Computed values

hafnium vanadium niobium nitride (HfV2NbN4) [No. 187] was studied in vdW-DF-cx, where its volume equals 10 Å³ per atom. Within PET-OMAD-S (machine-learned potential), the Sr-La compound SrLa3 [No. 221] is found to have a formation energy of 0.1 eV per atom. Within vdW-DF-cx, half-Heusler LiAlGe is found to have a formation energy of -0.3 eV per atom. the Cd-Mg-Bi compound CdMg2Bi2 [No. 164] was studied in GGA-PBEsol, where its density of states within about 0.2 eV of the Fermi level equals 0.290 states/eV per atom. Within r²SCAN, Heusler HfCu2Al is found to have a volume of 15 Å³ per atom. Within SCAN, rubidium azide [No. 123] (at p = 8 GPa) (remark: doubtful) is found to have a hole mass (harmonic mean over directions) of 1.659 m_e. Within r²SCAN, layered LCO [No. 166] (at p = 15 GPa) is found to have a mean electron effective mass of 1.71 electron masses. Within GGA-PBEsol, rock-salt BaSe [Fm-3m] (-1% uniaxial strain along [111]) is found to have a lowest optical phonon at the zone centre (negative if imaginary) of 107.8 cm⁻¹, a mean lattice thermal conductivity at 300 K of 8.447 W/(m K), a lattice thermal conductivity across the c axis at 300 K of 8.433 W/(m K), a lattice thermal conductivity along the c axis at 300 K of 8.476 W/(m K) and a mean lattice thermal conductivity at 300 K with a single isotope of each element of 8.667 W/(m K). Within GGA-PBEsol, wurtzite boron phosphide (at p = 4 GPa) (remark: without LO-TO splitting) is found to have a highest zone-center phonon frequency of 826 cm⁻¹. Experimentally, BP (zinc blende, F-43m) at ambient pressure has a highest zone-centre phonon of 794 cm⁻¹ (300 K, Raman scattering). brucite (MgH2O2) (at p = 1.5 GPa) was studied in r²SCAN+D3(BJ), where its change in volume equals -2.296 %. Within LDA, hafnium germanate [No. 88] is found to have a volume of 10 Å³ per atom. Experiment gives it a volume of 10.34 Å³/atom (diffraction). Within r²SCAN, alpha-titanium [No. 194] is found to have a lowest optical phonon at the zone centre (negative if imaginary) of 148.0 cm⁻¹. Within LDA, B2 MgAg [Pm-3m] (+1.5% biaxial strain in the (001) plane) (remark: doubtful: the k-mesh, or the interpolation on it, may be too coarse) is found to have a lowest optical phonon at the zone centre (negative if imaginary) of 215.0 cm⁻¹. lutetium titanium hydride (LuTi3H8) [No. 221] was studied in GGA-PBE, where its formation energy equals -0.5 eV per atom. Within GGA-PBEsol, beta-tin [No. 141] (at p = 1 GPa) is found to have a change in volume of -1.697 %. LiNbO2 [P63/mmc] was studied in GW (G0W0@PBE), where its calculated smallest direct gap equals 2.443 eV.